Within LDA, monoclinic C2H8MnN2O4Te2 (P2_1/c, #14) (under 8 GPa) is found to have a largest spin moment on one atom of 4.326 μB. Within vdW-DF2, Mo2VSe2Te4 (P3m1) is found to have a largest spin moment on one atom of 1.168 μB. tetragonal USiS (P4/nmm, #129) (biaxially strained by +2.4% in the (001) plane) was studied in HISS, where its largest spin moment on one atom equals 1.866 μB. Within PBE+U, triclinic K2Cr2B2O7 (P1, #1) is found to have a largest spin moment on one atom of 3.000 μB. Within r2SCAN, monoclinic Ca2YRuO6 (C2/m, #12) (remark: not the ground state) is found to have a largest spin moment on one atom of 2.103 μB. Within HSE06, monoclinic MgLa2FeO6 (C2/m, #12) (under 6 GPa) is found to have a largest spin moment on one atom of 1.929 μB. Within AM05, rhombohedral CoCrH6 (R-3, #148) is found to have a largest spin moment on one atom of 2.190 μB. tetragonal Pd9Ni2Te (P4/mmm, #123) was studied in HSE06, where its largest spin moment on one atom equals 1.449 μB. LaMnSbO6 (P312) (at 9 GPa) was studied in r2SCAN, where its largest spin moment on one atom equals 2.605 μB and its orbital moment of the most magnetic element equals -0.018 μB. Within PBE+U, monoclinic ZnCo2Cr2O8 (P2_1, #4) is found to have a largest spin moment on one atom of 2.660 μB. orthorhombic ordered Ba1.5Sr0.5VO4 (Amm2, #38) was studied in HSE06, where its largest spin moment on one atom equals 0.975 μB. Within rev-vdW-DF2, monoclinic BaVI4 (P2/m, #10) (moments aligned in the same direction) is found to have a largest spin moment on one atom of 2.619 μB. monoclinic FeSO4 (iron(II) sulphate) (C2/c, #15) was studied in HSE06, where its largest spin moment on one atom equals 3.712 μB and its median energy of the optical transitions equals 13.50 eV. In experiments on FeSO4 (orthorhombic, Cmcm), the ordered moment is 4.1 μB (for Fe, 4.2 K). Within r2SCAN, double perovskite LiLa2RuO6 (biaxially strained by -1.2% in the (001) plane) is found to have a largest spin moment on one atom of 2.009 μB, a median energy of the optical transitions of 6.698 eV, an energy relative to the unstrained cell of 2.384 meV/atom and a mean in-plane stress, positive in tension of -2.331 GPa. When unstrained LiLa2RuO6 (P21/c) is measured, the ordered moment is 2.2 μB (powder, for Ru, neutron diffraction). Within PBEsol+SOC, rhombohedral Na2OsCl6 (R-3, #148) (-1.5% biaxial strain parallel to (0001), zero out-of-plane strain) is found to have a largest spin moment on one atom of 1.057 μB and a largest orbital moment on one atom, in size of 0.348 μB. Within HSE06, trigonal Pu2O2S (plutonium(III) oxysulfide) (P-3m1, #164) ([0001] axis strained uniaxially by +2.4%) is found to have a largest spin moment on one atom of 4.956 μB, an energy relative to the unstrained cell of 4.294 meV/atom and a uniaxial stress, positive in tension of 3.224 GPa. Within r2SCAN, monoclinic Ba2VO3 (C2/m, #12) is found to have a largest spin moment on one atom of 2.127 μB. Within HSE06+D3(BJ), triclinic C36H22Br3N10 (P-1, #2) is found to have a largest spin moment on one atom of 0.089 μB. Within HSE06, MnGaO3 (P63/mmc) is found to have a largest spin moment on one atom of 4.043 μB. hexagonal Mn4AuC2As (P-6m2, #187) was studied in PBEsol+SOC, where its largest spin moment on one atom equals 2.473 μB and its largest orbital moment on one atom, in size equals 0.039 μB. trigonal VZrS2Se2 (P-3m1, #164) was studied in LDA, where its largest spin moment on one atom equals 0.873 μB. Within r2SCAN, Ba2UMnO6 (Fm-3m) is found to have a largest spin moment on one atom of 4.381 μB. Within HSE06, orthorhombic LiMgFeO3 (Imm2, #44) ([001] axis strained uniaxially by -0.75%) is found to have a largest spin moment on one atom of 4.163 μB. orthorhombic CuAlF5 (Immm, #71) was studied in LDA+U, where its largest spin moment on one atom equals 0.828 μB. Within r2SCAN, FrKMnF5 (Pmmm) (+1.8% shear strain between [001] and [100]) is found to have a largest spin moment on one atom of 3.408 μB, an energy relative to the unstrained cell of 0.308 meV/atom and a shear stress of 0.280 GPa. Within BEEF-vdW, triclinic C30H16N9 (P-1, #2) (under 1 GPa) is found to have a largest spin moment on one atom of 0.085 μB. PbMoF6 (P312) (-3% uniaxial strain along [0001]) was studied in HSE06, where its largest spin moment on one atom equals 1.727 μB, its energy relative to the unstrained cell equals 1.436 meV/atom and its uniaxial stress, positive in tension equals -0.922 GPa. Within HSE06, BiMnO3 (R3) (remark: not the ground state) is found to have a largest spin moment on one atom of 4.460 μB. As measured, BiMnO3 (monoclinic perovskite, C2) has an ordered moment of 3.2 μB (for Mn, 20 K, neutron powder diffraction). Within r2SCAN, orthorhombic CoTiO3 (cobalt titanium trioxide) (Pnma, #62) (in the MnTiO3 lattice) is found to have a largest spin moment on one atom of 2.662 μB. Experimentally, unstrained CoTiO3 (ilmenite, R-3) has an ordered moment of 3.08 μB (for Co, 1.5 K, neutron powder diffraction). tetragonal CrPt2In (P4/mmm, #123) (biaxially strained by -1.2% in the (001) plane) was studied in r2SCANh, where its largest spin moment on one atom equals 3.856 μB. orthorhombic Co2Pt (Cmcm, #63) (90-degree spiral spin configuration) was studied in PBEsol, where its largest spin moment on one atom equals 1.530 μB, its energy relative to the parallel start equals 168.6 meV per Co atom and its density of states within about 0.4 eV of the Fermi level equals 1.579 states/eV per atom. monoclinic Cu4CoSn2S7 (C2, #5) was studied in rSCAN (remark: not the ground state), where its largest spin moment on one atom equals 2.348 μB.